At the rev-vdW-DF2 level, CrVAs2Cl2 [P-6m2] (on the lattice of CrTaAs2Cl2) shows a calculated band gap of 0.00 eV.
At the PBE+D3(BJ) level, ordered Cd<sub>0.5</sub>Zn<sub>0.5</sub>S [No. 156] shows a calculated band gap of 1.41 eV.
According to PBE, chalcopyrite-type CuN<sub>2</sub>P has a calculated band gap of 1.84 eV.
At the PBEsol level, In<sub>2</sub>N<sub>5</sub>Sc<sub>2</sub>Y [No. 44] shows a calculated band gap of 0.93 eV.
At the HSE06@PBE level, Zn5SeTe4 [I-4] shows a calculated band gap of 2.16 eV.
In experiments on Ga0.75Al0.25As (alloy, F-43m), the band gap is 1.81 eV (film, 300 K, direct, reflectivity). At the r2SCAN level, Ga3AlAs4 [R3m] shows a calculated band gap of 1.19 eV.
At the HSE06@PBE level, CuAu-ordered Ga<sub>0.5</sub>Al<sub>0.5</sub>N shows a calculated band gap of 3.93 eV.
In experiments on Cs2PtI6 (Fm-3m), the optical gap is 1.3 eV (powder, UV-vis-NIR with integrating sphere). At the PBEsol level, vacancy-ordered double perovskite cesium hexaiodoplatinate shows a calculated band gap of 0.36 eV.
At the rev-vdW-DF2 level, Mo4S5SeTe2 [P3m1] (at 3 GPa) shows a calculated band gap of 0.00 eV.
According to r2SCAN, BaHfO<sub>2</sub>S [No. 123] has a calculated band gap of 2.53 eV.
In the lab, unstrained C (diamond, Fd-3m) shows a band gap of 5.5 eV (298 K). At the r²SCANh level, carbon [No. 166] (uniaxial [11-20] strain of +0.5%) shows a calculated band gap of 0.00 eV.
At the revPBE+D3(BJ) level, ordered In<sub>0.5</sub>Ga<sub>0.5</sub>P<sub>0.25</sub>As<sub>0.5</sub>Sb<sub>0.25</sub> [No. 25] (uniaxial [001] strain of +1.6%) shows a calculated band gap of 0.00 eV.
According to PBEsol, inverse Heusler AlCoMn<sub>2</sub> [No. 216] ((001) biaxial strain, ε = +1.6%) (remark: doubtful) has a calculated band gap of 0.00 eV.
According to LDA, AuCuSn8 [C222] (+4.5% shear strain between [100] and [001]) has a calculated band gap of 0.00 eV.
At the GW (G0W0@PBEsol) level, CsAu3O2 [P-3m1] shows a calculated band gap of 3.31 eV.
As measured, ZnIn2Se4 (defect chalcopyrite, I-4) has a band gap of 1.82 eV (298 K). According to HSE06@PBE, zinc indium selenide [No. 39] has a calculated band gap of 1.75 eV.
According to PBE, LiCd2 [P6/mmm] has a calculated band gap of 0.00 eV.
According to HSE06@PBE, NaLiB2O4 [I-4] has a calculated band gap of 8.54 eV.
In the lab, LiBiO3 (Pccn) shows an optical gap of 1.63 eV (diffuse reflectance). According to PBE+D3, lithium bismuthate [No. 148] has a calculated band gap of 1.04 eV.
According to MS2, ordered Sn<sub>0.5</sub>Si<sub>1.5</sub>Ge<sub>3</sub>Pb [No. 157] ((0001) biaxial strain, ε = -1.6%) has a calculated band gap of 0.00 eV.
At the PBE+D3(BJ) level, BiNbSe<sub>4</sub> [No. 10] ((100) biaxial strain, ε = +1.5%) shows a calculated band gap of 0.00 eV.
In experiments on unstrained PbTe (Fm-3m), the band gap is 0.3 eV (298 K). At the LDA level, rock-salt PbTe [Fm-3m] (+1% biaxial strain in the (001) plane, other dimensions held) shows a calculated band gap of 0.59 eV.
At the AM05 level, Ge<sub>2</sub>N<sub>2</sub>O [No. 36] ((010) biaxial strain, ε = -2%) shows a calculated band gap of 2.73 eV.
According to PBE, Mg<sub>3</sub>O<sub>7</sub>Zn<sub>4</sub> [No. 160] (R3m ordered phase, 29% dissimilar pairs) has a calculated band gap of 1.22 eV.